{"formula": "PbCdI4", "sg": "No. 166", "xc": "PBE+D3(BJ)", "remark": "without LO-TO splitting", "highest optical phonon frequency at Γ [cm-1]": 136}
{"formula": "SnZnO2", "sg": "No. 99", "xc": "SevenNet-0+D3(BJ) (machine-learned potential)", "remark": "without LO-TO splitting", "highest optical phonon frequency at Γ [cm-1]": 582}
{"formula": "ordered Cd0.5Hg0.5S", "sg": "No. 156", "xc": "optB88-vdW", "remark": "without LO-TO splitting", "highest optical phonon frequency at Γ [cm-1]": 286}
{"formula": "Cs2AuInBr6", "sg": "No. 225", "xc": "DFT-LDA", "remark": "without LO-TO splitting", "highest optical phonon frequency at Γ [cm-1]": 180}
{"formula": "Al3PAs2", "sg": "P3m1", "xc": "PBE+D3(BJ)", "remark": "without LO-TO splitting", "highest optical phonon frequency at Γ [cm-1]": 435}
{"formula": "VSSe", "case": "2D form", "xc": "BLYP", "remark": "without LO-TO splitting", "highest optical phonon frequency at Γ [cm-1]": 374}
{"formula": "Ba2TaRuO6", "sg": "No. 123", "xc": "MACE-MPA-0 (machine-learned potential)", "remark": "without LO-TO splitting", "highest optical phonon frequency at Γ [cm-1]": 615}
{"formula": "ordered AlAs0.5Sb0.5", "sg": "No. 160", "case": "-4.5% uniaxial strain along [0001], other dimensions held", "xc": "MACE-MPA-0 (machine-learned potential)", "remark": "without LO-TO splitting", "highest optical phonon frequency at Γ [cm-1]": 357}
{"formula": "VSiC2", "sg": "P3m1", "xc": "MACE-MPA-0 (machine-learned potential)", "remark": "without LO-TO splitting", "highest optical phonon frequency at Γ [cm-1]": 619}
{"formula": "cubic rubidium silicofluoride", "xc": "r2SCAN meta-GGA", "remark": "without LO-TO splitting", "highest optical phonon frequency at Γ [cm-1]": 726, "observed": "highest zone-centre phonon 732 cm⁻¹ (powder, infrared absorption in Nujol mull)"}
{"formula": "rhombohedral antimony(III) iodide", "xc": "PBE+D3(BJ)", "remark": "without LO-TO splitting", "highest optical phonon frequency at Γ [cm-1]": 165, "observed": "highest zone-centre phonon 177 cm⁻¹ (powder, Au mode, dispersed in Nujol, infrared absorption)"}
{"formula": "ZrGeO4", "sg": "Cmmm", "case": "on the lattice of TiGeO4", "xc": "GGA-PBEsol", "remark": "without LO-TO splitting", "highest optical phonon frequency at Γ [cm-1]": 924, "observed": "unstrained ZrGeO4 (I41/a): highest zone-centre phonon 802 cm⁻¹ (powder, Raman spectroscopy)"}
{"formula": "InAl2NP2", "sg": "P3m1", "case": "on the lattice of GaAl2NP2", "xc": "PET-MAD-S 1.6+D3(BJ) (machine-learned potential)", "remark": "without LO-TO splitting", "highest optical phonon frequency at Γ [cm-1]": 610}
{"formula": "In2AlAs3", "sg": "No. 119", "case": "on the lattice of In2AlP3", "xc": "PET-OMAD-S (machine-learned potential)", "remark": "without LO-TO splitting", "highest optical phonon frequency at Γ [cm-1]": 385}
{"formula": "hexagonal NaW3O9", "sg": "No. 191", "xc": "PET-OMat-S (machine-learned potential)", "remark": "without LO-TO splitting", "highest optical phonon frequency at Γ [cm-1]": 666}
{"formula": "SiTi", "sg": "No. 225", "case": "-1% biaxial strain in the (001) plane", "xc": "DFT-LDA", "remark": "without LO-TO splitting", "highest optical phonon frequency at Γ [cm-1]": 438}
{"formula": "BN (boron nitride)", "sg": "No. 216", "case": "+3% biaxial strain in the (111) plane, other dimensions held", "xc": "GGA-PBE", "remark": "without LO-TO splitting", "highest optical phonon frequency at Γ [cm-1]": 1014, "observed": "unstrained BN (zinc blende (cubic), F-43m): highest zone-centre phonon 1056 cm⁻¹ (Raman scattering)"}
{"formula": "InGaZnO4 (indium gallium zinc oxide)", "sg": "No. 160", "case": "+2.4% biaxial strain in the (0001) plane", "xc": "GGA-PBEsol", "remark": "without LO-TO splitting", "highest optical phonon frequency at Γ [cm-1]": 624}
{"formula": "ZrNb3O8", "sg": "Pmmm", "xc": "MACE-MPA-0 (machine-learned potential)", "remark": "without LO-TO splitting", "highest optical phonon frequency at Γ [cm-1]": 561}
{"formula": "ordered TiSi0.5Ge0.5", "sg": "No. 12", "case": "+1% biaxial strain in the (001) plane", "xc": "GGA-PBEsol", "remark": "without LO-TO splitting", "highest optical phonon frequency at Γ [cm-1]": 343}
{"formula": "SnSiC2", "sg": "P-4m2", "xc": "GGA-PBE", "remark": "without LO-TO splitting", "highest optical phonon frequency at Γ [cm-1]": 680}
{"formula": "CaZn3O4", "sg": "No. 6", "xc": "rigid-ion Morse (force field)", "remark": "without LO-TO splitting", "highest optical phonon frequency at Γ [cm-1]": 693}
{"formula": "YAlN2", "sg": "No. 156", "xc": "MACE-MPA-0 (machine-learned potential)", "remark": "without LO-TO splitting", "highest optical phonon frequency at Γ [cm-1]": 671}
{"formula": "LiOsSi2O6", "sg": "No. 225", "xc": "MACE-MPA-0 (machine-learned potential)", "remark": "without LO-TO splitting", "highest optical phonon frequency at Γ [cm-1]": 780}